Simulation summary

* GaBAs2 [R3m], +2.4% biaxial strain in the (0001) plane: DFT (PBEsol) aggregate shear-wave velocity V$_{S}$ 3.414 km s⁻¹, θ$_{D}$ from elastic constants 422.7 K
* RuO2 [P42/mnm], +1% uniaxial strain along [001]: DFT (PBEsol) resistivity ρ at 300 K 36.5 μΩ-cm [measured: unstrained RuO2 (P42/mnm): resistivity = 35 μΩ cm]
* ordered K$_{0.5}$Na$_{1.5}$O [#224]: WC bulk modulus K 42 GPa
* cubic zinc sulfide, at 6 GPa: DFT (PBEsol) cell length a 5.237 angstrom, calculated density 4.506 g cm⁻³, mean nearest-neighbor separation 2.268 angstrom, minimum distance from Zn to its nearest neighbors 2.268 angstrom, maximum first-shell Zn–neighbour separation r$_{max}$ 2.268 angstrom, volume change -6.252 % [measured: ZnS (F-43m) at ambient pressure: a = 5.41 Å (quoted from Landolt-Börnstein); ZnS (α, cubic, F-43m) at ambient pressure: density = 4.09 g/cm³ (293 K)]
* L12 ScAl3 [Pm-3m], at 20 GPa: DFT (PBE) volume 14.7 Å³ per atom
* zinc-blende CdSe [F-43m]: PET-OMat-S (machine-learned potential) volume 29.9 Å³ per atom [measured: CdSe (P63mc): volume = 28.05 Å³/atom (diffraction)]
* ScPdSb [#216], lattice fixed to that of ScNiSb: DFT (r2SCAN) computed smallest direct gap 1.560 eV
* TiAlN$_{2}$ [#122]: PET-OMAD-S (machine-learned potential) bulk modulus K 194 GPa
* rock-salt zirconium nitride [#225]: DFT (PBE) electronic density of states near the Fermi level (within about 0.4 eV) 0.331 states/eV per atom
* wurtzite boron nitride, at 9 GPa: DFT (LDA) computed energy band gap 4.90 eV [measured: BN (hexagonal, P63/mmc) at ambient pressure: band gap = 6.4 eV (approximate)]
* B2 MgAg, at 15 GPa: DFT (r2SCAN) (remark: without LO-TO splitting) highest Γ-point phonon frequency 268 cm-1
* Ga3P2As [I-4m2]: DFT (PBEsol) Hill-averaged shear modulus G$_{H}$ 49.59 GPa, E$_{Hill}$ 123.1 GPa, elastic constant C$_{11}$ 154.8 GPa, elastic constant C$_{12}$ 27.61 GPa, elastic constant C$_{13}$ 56.15 GPa